According to HSE06@PBE, the (110) surface of rock-salt NaBr (Fm-3m) (4.2 Å film) has a calculated bandgap energy of 5.00 eV. In the lab, bulk NaBr (Fm-3m) shows a band gap of 7.7 eV (single crystal).
At the PBE level, monoclinic Hf5CP2N2 (No. 8) shows a calculated bandgap energy of 0.00 eV.
According to HSE06@PBE, a monoclinic AlBN2(010) slab (No. 8) (6.7 Å film) has a calculated bandgap energy of 3.36 eV.
According to HSE06@PBE, a hexagonal gallium(III) phosphide(10-10) slab (10.1 Å film) has a calculated bandgap energy of 2.17 eV. In the lab, GaP (P63mc) shows a band gap of 2.19 eV (nanostructure, film, 10 K, photoluminescence excitation).
According to r2SCAN, a hexagonal RuPt(11-20) slab (No. 187) (8.2 Å film) has a calculated bandgap energy of 0.00 eV.
At the PBE level, a monoclinic CuGaSeTe(010) slab (No. 9) (8.2 Å film) shows a calculated bandgap energy of 1.02 eV. As measured, CuGaSeTe (I-42d) has a band gap of 1.4 eV (film, optical transmittance and reflectance).
At the HSE06 level, a free-standing 2D crystal of Ge4SSe3 shows a calculated bandgap energy of 1.37 eV.
At the r2SCAN level, rhombohedral Ga4P2AsSb (No. 160) (remark: doubtful: so small a gap may close between the k-points) shows a calculated bandgap energy of 0.03 eV.
According to LDA, the (11-20) surface of InAlN2 (R3m) (6.6 Å film) has a calculated bandgap energy of 1.10 eV. In the lab, Al0.5In0.5N (alloy, wurtzite, P63mc) shows an optical gap of 2.56 eV (film, sputtered on sapphire, degenerate n-type 10^20-10^21 cm-3, Burstein-Moss shifted).
According to HSE06@PBE, the (010) facet of orthorhombic Ca2PbO4 (calcium orthoplumbate) (No. 55) (4.9 Å film) has a calculated bandgap energy of 3.14 eV. Experiment gives Ca2PbO4 (Pbam) an optical gap of 2.94 eV (from a Tauc plot, at an unstated temperature, by diffuse reflectance, on a powder).
According to PBEsol, a hexagonal Sr3AlN3(0001) slab (No. 176) (8.0 Å film) has a calculated bandgap energy of 0.63 eV.
According to HSEsol, a monoclinic PdPtS2(100) slab (No. 10) (21.4 Å film) (remark: doubtful: the step to a band edge, which was taken from another method's bands, may not hold here) has a calculated bandgap energy of 1.10 eV.
According to RPBE, an orthorhombic TaNbAsP(100) slab (No. 44) (8.4 Å film) has a calculated bandgap energy of 0.00 eV.
According to PBEsol, a (10-10)-oriented film of ZrN (zirconium mononitride) (about 8 Å thick, with V for the outermost Zr) has a calculated bandgap energy of 0.00 eV.
At the HSE06@PBE level, the (010) facet of monoclinic SiO2 (silicon dioxide) (No. 9) (8.8 Å film) shows a calculated bandgap energy of 3.50 eV. Measurements on bulk SiO2 (α-quartz, P3121) find a band gap of 8.9 eV.
At the PBE level, a monoclinic Zn3STe2(010) slab (No. 8) (12.6 Å film) shows a calculated bandgap energy of 1.43 eV.
At the HSE06@PBE level, an orthorhombic GaAl2P2As(010) slab (No. 44) (9.8 Å film) shows a calculated bandgap energy of 1.58 eV.
At the r2SCAN level, a (100)-oriented film of Ga2O3 (gallia) (about 12 Å thick, with Al for the outermost Ga) shows a calculated bandgap energy of 3.51 eV.
At the LDA level, a sheet of Mo4SSeTe6 (Pm) (2 layers) shows a calculated bandgap energy of 0.00 eV.
At the GLLB-SC level, a (100) film of ZrO2 (about 9 Å thick, with Sn for the outermost Zr) shows a calculated bandgap energy of 2.15 eV.
At the HSEsol level, monoclinic SnSi2Ge2 (No. 8) shows a calculated bandgap energy of 0.75 eV.
At the PBE level, an orthorhombic Ga5P4As(100) slab (No. 44) (5.9 Å film) shows a calculated bandgap energy of 0.48 eV. Experiment gives bulk GaP0.8As0.2 (alloy, F-43m) a band gap of 2.06 eV (polycrystal, indirect, photovoltaic and luminescence).
According to r2SCAN, a zinc-blende SiGe(110) slab (No. 216) (15.7 Å film, hydrogen-capped) has a calculated bandgap energy of 1.10 eV. In experiments on Si0.5Ge0.5 (alloy, amorphous), the optical gap is 1.45 eV (film, hydrogenated a-Si,Ge:H, about 50 at.% Ge, glow discharge, Tauc plot).
At the PBE0@PBE level, the (010) facet of monoclinic HfZrO4 (hafnium zirconate) (No. 7) (5.2 Å film) shows a calculated bandgap energy of 6.54 eV.